First-principles data

Q: What does HSE06 give for rhombohedral Al3B2P5 (R3m)?
A: The computed maximum gap around the Fermi energy is 1.619 eV and the computed electronic gap between occupied and empty levels is 1.619 eV.

Q: What does r²SCAN give for Bi substituting for Si (Bi_Si) (site 1 of 2) in orthorhombic silica (Ibam) (1 in 12)?
A: The computed maximum gap around the Fermi energy is 4.059 eV and the computed electronic gap between occupied and empty levels is 0.995 eV.
Experiment gives undoped SiO2 (phase not stated) a band gap of 9.0 eV (300 K).

Q: What does HISS give for neutral Cd on the Mg site (Cd_Mg) in monoclinic ordered Mg0.25Cd0.25Zn0.5O (P2/m) (32-atom cell)?
A: The computed maximum gap around the Fermi energy is 3.100 eV and the computed electronic gap between occupied and empty levels is 3.100 eV.

Q: What does HSE06 give for Pb substituting for As (Pb_As) in triclinic Ag2AlAsS4 (P1) (1 in 4)?
A: The computed maximum gap around the Fermi energy is 1.881 eV and the computed electronic gap between occupied and empty levels is 0.000 eV.

Task: estimate the PBEsol result for a neutral missing Ba atom (v_Ba) (site 3 of 3) in trigonal Ba3MgNbO9Ta (P3m1) (30-atom cell) (remark: doubtful: the moment doesn't fit the electron count, so bands are partly filled on this k-mesh).
Answer: computed maximum gap around the Fermi energy 2.923 eV and computed electronic gap between occupied and empty levels 0.000 eV

Q: What does PBEsol+D3(BJ) give for 3C-SiC (F-43m)?
A: The computed maximum gap around the Fermi energy is 1.234 eV and the computed electronic gap between occupied and empty levels is 1.234 eV.
Experiment gives SiC (F-43m) a band gap of 2.2 eV (3C, bulk).

Task: estimate the r2SCAN0 result for F substituting for O (F_O) (next to 1 Cu and 1 Mo) in copper molybdate-III (1 in 16) (remark: not the ground state; doubtful: the moment doesn't fit the electron count, so bands are partly filled on this k-mesh).
Answer: computed maximum gap around the Fermi energy 2.664 eV, computed electronic gap between occupied and empty levels 0.000 eV, net μ_spin per cell 2 μB and largest atomic spin magnetic moment 0.782 μB

Task: estimate the DD-RSH-CAM result for a neutral missing Cl atom (v_Cl) in trigonal CaCl6CsSb (P312) (27-atom cell).
Answer: computed maximum gap around the Fermi energy 3.864 eV, computed electronic gap between occupied and empty levels 3.864 eV, net μ_spin per cell 1 μB and largest atomic spin magnetic moment 0.418 μB

Q: What does optB88-vdW give for Y substituting for Sr (Y_Sr) in tetragonal ordered Ba0.5Sr0.5AgTeF (P4mm) (1 in 4)?
A: The computed maximum gap around the Fermi energy is 1.045 eV and the computed electronic gap between occupied and empty levels is 0.000 eV.

Task: estimate the TASK result for Br substituting for O (2-fold site) in AgAlO2 (Pna21) (1 in 16).
Answer: computed maximum gap around the Fermi energy 1.740 eV and computed electronic gap between occupied and empty levels 0.000 eV
In the lab, undoped AgAlO2 (orthorhombic β, Pna21) shows a band gap of 2.95 eV.

Task: estimate the HSE12s result for a neutral S vacancy in HgAl2S4 (I-4) (35-atom cell).
Answer: computed maximum gap around the Fermi energy 2.839 eV and computed electronic gap between occupied and empty levels 2.839 eV

Q: What does SCAN+rVV10 give for Pt substituting for Li (Pt_Li) in tetragonal FrLiPo (P4/nmm) (1 in 8)?
A: The computed maximum gap around the Fermi energy is 0.212 eV and the computed electronic gap between occupied and empty levels is 0.212 eV.

Task: estimate the r2SCANh result for orthorhombic CsTe3YZn (Cmcm).
Answer: computed maximum gap around the Fermi energy 2.346 eV and computed electronic gap between occupied and empty levels 2.346 eV

Task: estimate the PBEsol result for rhombohedral ordered Ga0.375Al0.625P0.5As0.5 (R3m).
Answer: computed maximum gap around the Fermi energy 0.964 eV and computed electronic gap between occupied and empty levels 0.964 eV

Q: What does optB88-vdW give for orthorhombic BaP10 (Cmc2_1)?
A: The computed maximum gap around the Fermi energy is 1.355 eV and the computed electronic gap between occupied and empty levels is 1.355 eV.

Task: estimate the rVV10 result for a neutral missing S atom (v_S) (next to 2 Hf and 1 Zr) in triclinic Hf2S10SnZr2 (P-1) (30-atom cell).
Answer: computed maximum gap around the Fermi energy 0.250 eV and computed electronic gap between occupied and empty levels 0.029 eV

Task: estimate the HSE06+D3(BJ) result for triclinic SSb2SeTe (P1).
Answer: computed maximum gap around the Fermi energy 0.449 eV and computed electronic gap between occupied and empty levels 0.449 eV

Task: estimate the DSH result for Zn3In2Se6 (R3).
Answer: computed maximum gap around the Fermi energy 2.150 eV and computed electronic gap between occupied and empty levels 2.150 eV

Q: What does AM05 give for cubic AgCaH6Rh (F-43m)?
A: The computed maximum gap around the Fermi energy is 2.182 eV and the computed electronic gap between occupied and empty levels is 2.182 eV.

Task: estimate the HLE16 result for H substituting for O (H_O) (site 3 of 3) in monoclinic FeNaO8Se2 (C2/m) (1 in 24).
Answer: computed maximum gap around the Fermi energy 1.223 eV and computed electronic gap between occupied and empty levels 0.051 eV

Q: What does rVV10 give for As substituting for S (site 1 of 2) in 3R-MoS2 (R3m) (3.12% As)?
A: The computed maximum gap around the Fermi energy is 0.759 eV and the computed electronic gap between occupied and empty levels is 0.000 eV.

Task: estimate the r²SCAN result for neutral interstitial Rb (Rb_i) in orthorhombic CdRb2Sn (Cmcm) (32-atom cell) (remark: doubtful: the moment doesn't fit the electron count, so bands are partly filled on this k-mesh).
Answer: computed maximum gap around the Fermi energy 0.309 eV and computed electronic gap between occupied and empty levels 0.000 eV

Task: estimate the r²SCAN result for Re substituting for Li (Re_Li) (3-fold site) in anticotunnite lithium oxide (6.25% Re).
Answer: computed maximum gap around the Fermi energy 3.309 eV and computed electronic gap between occupied and empty levels 1.459 eV
As measured, undoped Li2O (Fm-3m) has an optical gap of 6.6 eV (optical absorption).

Task: estimate the MN15 result for a neutral Te-on-Se antisite in Cd2ZnSeTe2 (I-4m2) (30-atom cell).
Answer: computed maximum gap around the Fermi energy 2.420 eV and computed electronic gap between occupied and empty levels 2.420 eV

Q: What does PBEsol give for a neutral Y-on-Sc antisite (site 3 of 5) in YSc5InN7 (Cm) (28-atom cell)?
A: The computed maximum gap around the Fermi energy is 0.592 eV and the computed electronic gap between occupied and empty levels is 0.592 eV.

Task: estimate the HSEsol result for P substituting for O (P_O) in tetragonal zirconium germanate (I4_1/amd) (1 in 24).
Answer: computed maximum gap around the Fermi energy 1.824 eV, computed electronic gap between occupied and empty levels 1.716 eV, net μ_spin per cell 1 μB and largest atomic spin magnetic moment 0.389 μB

Task: estimate the r²SCAN result for a neutral Rb interstitial in Rb2CaZn2S4 (C2/m) (36-atom cell).
Answer: computed maximum gap around the Fermi energy 2.957 eV and computed electronic gap between occupied and empty levels 0.000 eV

Q: What does LDA give for a neutral Li interstitial in Ba2ScBiO6 (R-3) (30-atom cell) (remark: doubtful: the moment doesn't fit the electron count, so bands are partly filled on this k-mesh)?
A: The computed maximum gap around the Fermi energy is 1.768 eV and the computed electronic gap between occupied and empty levels is 0.000 eV.

Task: estimate the HSE06 result for Cd substituting for Al in K3AlO3 (C2/m) (1 in 4).
Answer: computed maximum gap around the Fermi energy 2.414 eV, computed electronic gap between occupied and empty levels 1.526 eV, net μ_spin per cell 1 μB and largest atomic spin magnetic moment 0.474 μB

Task: estimate the HSE06 result for Re substituting for In in zinc-blende InP (F-43m) (1 in 16).
Answer: computed maximum gap around the Fermi energy 1.103 eV and computed electronic gap between occupied and empty levels 1.103 eV
When undoped InP (zinc-blende, F-43m) is measured, the band gap is 1.29 eV.

Task: estimate the HSE06 result for Pt substituting for Zn in ZnAl2O4 spinel (Fd-3m) (1 in 4).
Answer: computed maximum gap around the Fermi energy 1.878 eV, computed electronic gap between occupied and empty levels 1.878 eV and net μ_spin per cell 2 μB

Task: estimate the r2SCAN0 result for Ta substituting for Ti (Ta_Ti) (site 2 of 3) in monoclinic lithium hexatitanate (C2/m) (1 in 12).
Answer: computed maximum gap around the Fermi energy 4.029 eV, computed electronic gap between occupied and empty levels 1.502 eV, net μ_spin per cell 1 μB and largest atomic spin magnetic moment 0.394 μB
Measurements on undoped Li2Ti6O13 (C2/m) find a band gap of 3.52 eV (powder).